Computed values

crystal, space group, case, experimental value, method, remark, result
PbSnS2, R-3m, "(10-10)-oriented surface, d_slab = 4.8 Å", -, DFT-LDA, -, calculated minimum direct band gap 0.860 eV
SnPtSe4, P2/c, "free-standing 2D crystal, 1-layer", -, r2SCAN+rVV10, -, ionization potential (IP) 6.23 eV
GaAl3P3As, Pmm2, "neutral Al-on-P antisite (site 3 of 3), 32-atom cell", -, TASK, "doubtful: the moment doesn't fit the electron count, so bands are partly filled on this k-mesh", calculated maximum gap around the Fermi energy 0.812 eV; calculated E_gap (HOMO-LUMO) 0.000 eV
Zr2Hf4C5N, C2, -, -, DFT (PBE), -, mean N–neighbor distance (6 nearest neighbors) 2.332 Å; mean C–neighbor distance (6 nearest neighbors) 2.326 Å
ordered Zr0.4Ti0.6N, C2/m, "Pb_Ti (site 1 of 2), 1 out of 9", -, DFT (PBE), -, cell parameter a 10.47 Å; lattice parameter b 3.168 Å; unit-cell parameter c 7.781 Å; ⟨d⟩ from the doped site to its 6 NNs 2.422 Å; per-atom volume change ΔV/V_0 4.811 %
cubic Laves phase CaPd2, -, "neutral v_Ca, 24-atom cell, Pd-rich growth conditions", -, DFT (PBE), doubtful: it includes the strain energy of another functional's geometry, formation energy E_f -0.13 eV
ordered In0.6Ga0.4As, Imm2, "(100)-oriented surface, d_slab = 8.4 Å", -, DFT (PBEsol), -, E_surf 0.57 J m⁻²
MgSiN2 (magnesium silicon nitride), P3m1, "(11-20)-oriented surface, d_slab = 6.2 Å", -, DFT (PBE), -, E_surf 0.92 J m⁻²
InGa5N6, P31m, -, -, DFT (PBE), doubtful: it includes the strain energy of another functional's geometry, E_form -0.27 eV per atom
ZrSnSe4, -, free-standing 2D crystal, -, DFT-LDA, -, electron work function 5.95 eV
wurtzite indium(III) antimonide, -, "(11-20)-oriented surface, d_slab = 7.0 Å", "bulk InSb (sphalerite, F-43m): band gap = 0.17 eV (300 K, direct)", DFT (PBE), -, calculated band gap 0.75 eV
RbZrFeAs2, I-4m2, "(100)-oriented surface, d_slab = 8.4 Å", -, DFT (PBEsol), -, E_surf 0.91 J m⁻²
Al7GaP4As4, Pmm2, -, -, rSCAN, -, calculated maximum gap around the Fermi energy 1.598 eV; calculated E_gap (HOMO-LUMO) 1.598 eV
Nb6Fe7, R-3m, -, -, optB86b-vdW, -, net magnetic moment μ 0.51 μB per atom
h-BN-type magnesia, -, "(11-20)-oriented surface, d_slab = 7.0 Å", "MgO (Fm-3m): mean surface energy = 1 J/m² (298 K, in vacuum)", rigid-ion Morse (force field), -, E_surf 1.17 J m⁻²
orthorhombic strontium hafnate, Pnma, "neutral H_i, 40-atom supercell", "SrHfO3 (Pnma): band gap = 6.1 eV (film, spectroscopic ellipsometry)", DFT (PBE), -, calculated maximum gap around the Fermi energy 4.334 eV; calculated E_gap (HOMO-LUMO) 0.000 eV
defect chalcopyrite zinc gallium selenide, I-4, -, -, r2SCAN meta-GGA, -, static dielectric constant ε_0 9.8
B20 nickel monosilicide, -, "(001)-oriented surface, d_slab = 8.9 Å", "bulk NiSi (Pnma): band gap = 0 eV (a metal, no gap)", r2SCAN+rVV10, -, calculated band gap 0.00 eV
Nb6AlAu, Pm-3, -, -, DFT (PBEsol), doubtful: the cell and its end members may not have kept one structure, ΔE_mix vs. Pm-3n Nb3Au and Pm-3n Nb3Al -3.469 meV/atom
MnNiF4, Cmmm, "neutral v_F (next to 2 Mn and 1 Ni), 24-atom supercell", -, DFT (PBEsol), -, total spin moment per cell 13 μB; largest single-site spin moment (m_max) 4.357 μB
HfTaSe4, -, free-standing 2D crystal, -, DFT (PBE), doubtful, N(E) within ~0.4 eV of E_F 0.393 states/eV per atom
willemite-II silicon nitride, -, -, Si3N4 (amorphous): band gap = 5.0 eV (approximate value), PBE0@PBE, -, calculated maximum gap around the Fermi energy 6.173 eV; calculated E_gap (HOMO-LUMO) 6.173 eV
ordered Sn0.25Si0.75, P2/m, -, -, SCAN, -, calculated minimum direct band gap 0.486 eV
Ta4CN3, Fmm2, -, -, PET-MAD-S 1.6 (machine-learned potential), -, E_form -1.17 eV per atom
Al3Ag, -, "thin film exposing the (111) face, approximately 9 Å thick", -, WC, doubtful, N(E) within ~0.2 eV of E_F 0.358 states/eV per atom
CsRbH2, R-3m, "(11-20) surface, 6.4 Å film", -, PBE+D4, doubtful: it includes the strain energy of another functional's geometry, E_surf 0.32 J m⁻²
2H-LiNbS2, P63/mmc, -, volume = 15.49 Å³/atom (diffraction), DFT (PBEsol), -, volume 15.4 Å³ per atom
LaYTa2O8, P2, -, -, MACE-MPA-0 (machine-learned potential), -, volume 13.4 Å³ per atom
ordered In0.5Al0.5N, R3m, "(11-20)-oriented surface, d_slab = 5.0 Å", "In0.5Al0.5N (alloy, wurtzite, P63mc): optical gap = 2.56 eV (film, sputtered on sapphire, degenerate n-type 10^20-10^21 cm-3, Burstein-Moss shifted)", PBEsol+D3, -, calculated minimum direct band gap 0.562 eV
Zr2CN, P4/mmm, -, -, WC, doubtful: it includes the strain energy of another functional's geometry, ΔE_mix vs. Fm-3m ZrN and Fm-3m ZrC -43.56 meV/atom
Mg3NH3, Pm-3m, -, -, r2SCAN meta-GGA, -, calculated maximum gap around the Fermi energy 3.707 eV; calculated E_gap (HOMO-LUMO) 3.707 eV
Al3P2As, I-4m2, "(100)-oriented surface, d_slab = 3.9 Å", -, r2SCAN+D3(BJ), -, CBM depth below vacuum 3.66 eV